Compound	Space group	Case	Theory	Remark	Result	experimental value
ZrHfS₄	-	two-dimensional crystal, +2% biaxial strain in its plane	LDA	-	strain energy 8.446 meV per atom; mean in-plane 2D stress (positive = tensile) 1.821 N/m	-
TaAl	P4/mmm	-	PBEsol	doubtful	DOS within ~0.2 eV of E_F 0.361 states/eV per atom	-
Zn₄HgFe₂	#10	-	PBE	-	max. atomic spin moment m_s 2.220 μ_B	-
zinc-blende ZnS	#216	-1.5% biaxial strain in the (110) plane	PBEsol	-	softest optical mode frequency at q = 0 (negative if unstable) 287.2 cm^-1; average electronic part of the relative permittivity 6.065; n_avg (long-wavelength limit, mean over directions) 2.463	unstrained ZnS (F-43m): refractive index 2.37 (at 589 nm); unstrained ZnS (sphalerite, F-43m): electronic permittivity 5.2
BaSnCO	P3m1	-	PBEsol	without LO-TO splitting	top zone-centre optical mode 491 cm^-1	-
WNbZr₂C₄	#12	-2.4% uniaxial strain along [100]	PBEsol	-	DOS within ~0.2 eV of E_F 0.349 states/eV per atom; strain energy 9.385 meV per atom; axial stress under uniaxial loading (tensile positive) -10.57 GPa	-
Mo₂S₃Se	#156	-	PBE	doubtful: it includes the strain energy of another functional's geometry	formation energy -0.82 eV per atom	-
GeSiN₂	#160	+2% biaxial strain in the (0001) plane	HSE06@PBE	-	calculated smallest valence-to-conduction band gap at the same k-point 3.023 eV	-
Ga₂AsSb	#156	-	MACE-MPA-0 (machine-learned potential)	without LO-TO splitting	top zone-centre optical mode 228 cm^-1	-
Sn3Ge4SeTe6	Cm	-2% biaxial strain in the (001) plane	HSE06	-	calculated energy band gap 0.31 eV	-
Ta3Nb3AsP5	Cm	-3.6% uniaxial strain along [001]	PBEsol	-	first-shell Nb bond distance (max.) 2.578 angstrom; avg. transverse strain ε_T 1.265 %	-
Li₂BaS₂	#164	-	PBE	-	volume 23.1 Å³/atom	-
SnTiHfSiO₈	#119	at 12 GPa	PBEsol	-	unit-cell parameter a 6.386 angstrom; unit-cell parameter c 6.339 angstrom; volumetric mass density 6.439 g/cm³; average distance from each atom to its closest neighbor 1.791 angstrom; shortest O nearest-neighbour distance 1.619 angstrom; first-shell O bond distance (max.) 1.896 angstrom	-
LaTaN2O	Fmmm	-2% uniaxial strain along [010]	PBEsol	-	strain energy 5.482 meV per atom; axial stress under uniaxial loading (tensile positive) -6.707 GPa	-
In₂AsSb	#156	+3% uniaxial strain along [0001]	HSE03	-	calculated energy band gap 0.00 eV	InAs0.50Sb0.50 (alloy, zinc blende, F-43m): band gap 0.11 eV (film, 5 K, magneto-infrared transmission)
Ge2Bi2Te5	Cm	-3% uniaxial strain along [010]	HSE06@PBE	-	calculated energy band gap 0.76 eV	-
Ge₄SSe₂Te	#6	+2.25% shear strain between [100] and [010]	rev-vdW-DF2	-	average distance from each atom to its closest neighbor 2.556 angstrom; shortest Se nearest-neighbour distance 2.579 angstrom; first-shell Se bond distance (max.) 2.623 angstrom	-
Cd₄Se₃S	#221	-	PBE	-	volume 22.8 Å³/atom	-
rock-salt GaAs	Fm-3m	-	SevenNet-0 (machine-learned potential)	-	volume 19.2 Å³/atom	GaAs (F-43m): volume 22.59 Å³/atom (diffraction)
In₄PAs₂Sb	#121	-	PBE	-	polycrystalline shear modulus in the Voigt-Reuss-Hill approximation 24.58 GPa; Young's modulus E in the Hill approximation 62.86 GPa; elastic constant C11 69.38 GPa; elastic constant C12 36.22 GPa; elastic constant C13 36.49 GPa; elastic constant C33 68.63 GPa	-
W2Mo2S5Se3	P3m1	-	PBE+D3(BJ)	-	volume 18.2 Å³/atom	-
InSc₂YN₄	#99	-	PBE	-	unit-cell parameter a 3.302 angstrom; unit-cell parameter c 9.393 angstrom; volumetric mass density 5.670 g/cm³; average distance from each atom to its closest neighbor 2.243 angstrom; shortest Y nearest-neighbour distance 2.341 angstrom; first-shell Y bond distance (max.) 2.449 angstrom	-
ZnPd₃O₄	#223	-	r2SCAN	-	calculated energy band gap 0.00 eV	-
In₂TeSe	#160	-	PBE+D3(BJ)	-	formation energy -0.36 eV per atom	-